DFT results

GaIn₂P₃ in P3m1, trigonal by PET-OMAD-S (machine-learned potential) → formation energy -0.24 eV/atom
O₃PrSm in P2/m, monoclinic by GGA-PBEsol → density of states within about 0.4 eV of the Fermi level 2.422 states/eV per atom, spin polarisation near the Fermi level 99.94 %, largest spin moment on one atom 5.102 μB
Al₂Mn₂PbSn in P4mm, tetragonal by MACE-MPA-0 (machine-learned potential) → elastic constant C44 37.31 GPa, Poisson's ratio (Hill average) 0.260, longitudinal speed of sound in a polycrystal 3.958 km/s, transverse speed of sound in a polycrystal 2.254 km/s, elastic Debye temperature 282.7 K
Mg2CdZn3Te6 in P3m1 by GGA-PBEsol → volume 30.7 Å³/atom
CuAu-ordered AlAs₂Ga in P4̄m2, tetragonal, +1% (001) biaxial strain by GGA-PBEsol → energy relative to the unstrained cell 1.488 meV/atom, mean in-plane stress, positive in tension 1.069 GPa
Pd₅SiSn in R3m, rhombohedral, under 4 GPa pressure by GGA-PBE → volume 15.9 Å³/atom
CuTa in P6̄m2, hexagonal by GGA-PBE → bulk modulus 166 GPa
Al₃C₂Hf₂N₃ in Imm2, orthorhombic by r2SCAN meta-GGA → formation energy -1.11 eV/atom
A15 GeMo₃ in Pm3̄n, cubic by SevenNet-l3i5 (machine-learned potential) → volume 15.3 Å³/atom
As₃Ga₈P₃Sb₂ in Pm, monoclinic by GGA-PBEsol → formation energy -0.25 eV/atom
Cd₃MgS₂Se₂ in Amm2, orthorhombic by DFT-LDA → computed band gap 1.19 eV
AlInO₆Sc₂ in R3, rhombohedral, +1% (0001) biaxial strain by DFT-LDA → computed band gap 3.68 eV
Bi₈Te₉ in R3̄m, rhombohedral, +2.25% (0001) biaxial strain by PBE+D4 → energy relative to the unstrained cell 7.086 meV/atom, mean in-plane stress, positive in tension 1.436 GPa
aluminium nitride by RPBE+D3 → bulk modulus 198 GPa; vs lab value: bulk modulus 201 GPa (ceramic, hot pressed, 1% porosity)
CSi₄Sn in P3m1, trigonal, -1.6% (0001) biaxial strain by r2SCAN meta-GGA → strain normal to the (0001) plane 0.760 %
O₆Sr₂TaV in I4/m, tetragonal by PBE+U → lattice constant a 5.613 Å, lattice constant c 8.189 Å; vs lab value: a = 5.604 Å (synchrotron X-ray powder diffraction)
SSeZn₂ in P3m1, trigonal, +2% (0001) biaxial strain by Stillinger-Weber (force field) → volume 21.9 Å³/atom
Si₅Sn in I4̄m2, tetragonal by LAK (remark: doubtful: it includes the strain energy of another functional's geometry) → formation energy 0.13 eV/atom
Co3In2Te2 in R-3m by GGA-PBEsol → net magnetic moment 0.29 μB/atom
Hf₂O₁₀Zr₃ in I4/mmm, tetragonal, -1.5% (001) biaxial strain, out-of-plane dimension fixed by MACE-MPA-0 (machine-learned potential) → energy relative to the unstrained cell 10.20 meV/atom, mean in-plane stress, positive in tension -10.06 GPa
Cu₂GaO₄Sc in P3̄1m, trigonal by HSE06 hybrid DFT → computed band gap 2.86 eV
YZrCl2, sheet, +3.6% biaxial strain in its plane by PET-MAD-S 1.6 (machine-learned potential) → lowest optical phonon at the zone centre (negative if imaginary) 70.62 cm⁻¹
vacancy-ordered double perovskite Cl₆Rb₂W in Fm3̄m, cubic, -3% (111) biaxial strain by optB86b-vdW → computed band gap 0.00 eV
dipalladium silicide in P6₃/mmc, hexagonal, keeping the Ni₂Si lattice by vdW-DF-cx → density of states within about 0.2 eV of the Fermi level 0.315 states/eV per atom
MgLu2S4 in Fd-3m, started as Fd-3m by HSE06@PBE → computed band gap 2.94 eV
GeRu₂Si in P4/mmm, tetragonal by GGA-PBEsol → density of states within about 0.2 eV of the Fermi level 0.144 states/eV per atom, Drude plasma energy (mean over directions) 5.872 eV, Drude plasma energy (in the basal plane) 6.142 eV, Drude plasma energy (along c) 5.293 eV, resistivity times mean free path, ρλ (mean over directions) 15.27 10⁻¹⁶ Ω m², resistivity times mean free path, ρλ (in the basal plane) 14.23 10⁻¹⁶ Ω m²
hafnium(IV) oxide, atomically thin sheet, in-plane ε_xx = ε_yy = +2.4% by GGA-PBE → ionization energy 7.63 eV
NbMoRu2 in P4/mmm, +1.5% biaxial strain in the (100) plane, other dimensions held by GGA-PBEsol → density of states within about 0.2 eV of the Fermi level 1.133 states/eV per atom, energy relative to the unstrained cell 12.19 meV/atom, mean in-plane stress, positive in tension 8.818 GPa
O₄VW in P2₁/c, monoclinic, ferromagnetic by GGA-PBE → density of states within about 0.4 eV of the Fermi level 0.560 states/eV per atom, spin polarisation near the Fermi level 26.99 %, largest spin moment on one atom 1.467 μB
HgO in Imm2 by PBE+D4 → energy relative to the Pnma structure 111.5 meV/atom
CaCl₂Cs₂H₂ in P4/mmm, tetragonal by SevenNet-l3i5+D3(BJ) (machine-learned potential) → volume 32.2 Å³/atom
HgO₆SeW in P4̄2₁m, tetragonal by rev-vdW-DF2 → volume 13.8 Å³/atom